Task: estimate the r²SCAN+U result for Ba8Y4CuW3O24 (I4/mmm).
Answer: volume 15.0 Å³ per atom

Q: What does r²SCAN+rVV10 give for Sr4As2Te (I-42d)?
A: The volume is 31.5 Å³ per atom.

Q: What does r2SCAN meta-GGA give for ScNiAl2 (Cmcm)?
A: The formation energy is -0.69 eV per atom.

Q: What does r²SCAN+rVV10 give for 2H-carborundum (11-20) (P63mc)?
A: The surface energy is 3.09 J/m².
Experimentally, SiC (hexagonal, P63mc) has a mean surface energy of 3 J/m².

Q: What does DFT (PBEsol) give for the (10-12) surface of Cr2AlC MAX phase (P63/mmc) (no spin)?
A: The work function is 4.13 eV.

Task: estimate the r2SCAN meta-GGA result for Pd7Te3 (C2/m).
Answer: formation energy -0.21 eV per atom

Task: estimate the r2SCAN meta-GGA result for Mo5Al22 (Fdd2).
Answer: bulk modulus 133 GPa

Task: estimate the r²SCAN+rVV10 result for perovskite calcium hafnium sulfide.
Answer: calculated band gap 1.80 eV

Task: estimate the r2SCAN meta-GGA result for Li2Si6O13 (P-1).
Answer: density 2.42 g/cm³ and cohesive energy 6.16 eV/atom

Task: estimate the r²SCAN+rVV10 result for Pd2Cd3 (P4132).
Answer: density 10.30 g/cm³, energy above competing phases 82 meV/atom, cohesive energy 2.89 eV/atom and states at Fermi level 0.38 per eV per atom

Task: estimate the r2SCAN meta-GGA result for CuW8N12 (P312).
Answer: density 12.74 g/cm³, energy above competing phases 102 meV/atom, cohesive energy 6.39 eV/atom and states at Fermi level 0.03 per eV per atom

Task: estimate the r2SCAN meta-GGA result for YAu2 (I4/mmm).
Answer: formation energy -0.92 eV per atom
As measured, it has a formation enthalpy of -253.8 kJ/mol (high-temperature direct synthesis calorimetry).

Task: estimate the r2SCAN meta-GGA result for TlV4S8 (R3m) (remark: the magnetic order is undecided).
Answer: magnetic moment 0.00 μB per atom

Task: estimate the r2SCAN meta-GGA result for Zr4N2H (C2/m).
Answer: magnetic moment 0.00 μB per atom

Task: estimate the r2SCAN meta-GGA result for MnSi2 (manganese disilicide) (P4/mmm).
Answer: largest atomic moment 0.78 μB, magnetisation 0.00 T, size of the spin polarisation at Fermi level 0.00 % and lead of parallel spins over the best other order -13 meV per magnetic atom

Task: estimate the r2SCAN meta-GGA result for TlF (thallous fluoride) (Pm-3m).
Answer: formation energy -1.77 eV per atom
Measurements on TlF (α) find a formation enthalpy of -77.8 kcal/mol, or -1.69 eV/atom (298 K).

Q: What does r2SCAN meta-GGA give for Hg4Hf5N4 (R-3m)?
A: The density is 14.25 g/cm³, the energy above competing phases is 67 meV/atom, the cohesive energy is 5.21 eV/atom and the states at Fermi level is 0.45 per eV per atom.

Q: What does r²SCAN+rVV10 give for Os3Ga2Sb5 (I-43m)?
A: The bulk modulus is 152 GPa.

Q: What does r2SCAN meta-GGA give for Al2S3 (aluminium sulphide) (Cc)?
A: The formation energy is -1.24 eV per atom.
As measured, Al2S3 (P61) has a formation enthalpy of -172.9 kcal/mol, or -1.5 eV/atom (298 K, combustion microbomb calorimetry).

Q: What does r²SCAN+D4 give for Bi2Ge3Te6 (R-3m)?
A: The magnetic moment is 0.00 μB per atom.

Q: What does HSE06 hybrid DFT give for Hg3As4O12I2 (P-1)?
A: The calculated least direct gap is 2.02 eV and the calculated band gap with spin-orbit coupling is 1.76 eV.

Q: What does r2SCAN meta-GGA give for CaWN2 (P-6m2)?
A: The calculated band gap is 0.10 eV.

Task: estimate the r2SCAN meta-GGA result for Ag2ZrO3 (13-1) (C2/m).
Answer: surface energy 0.65 J/m²

Q: What does r2SCAN meta-GGA give for alpha-Sr2Cu(BO3)2?
A: The free energy of adsorbed OH is 0.90 eV, the overpotential of oxygen evolution is 1.10 V, the free energy of the step from OH to O is 2.33 eV and the distance from 1.6 eV of the free energy of the step from OH to O is 0.73 eV.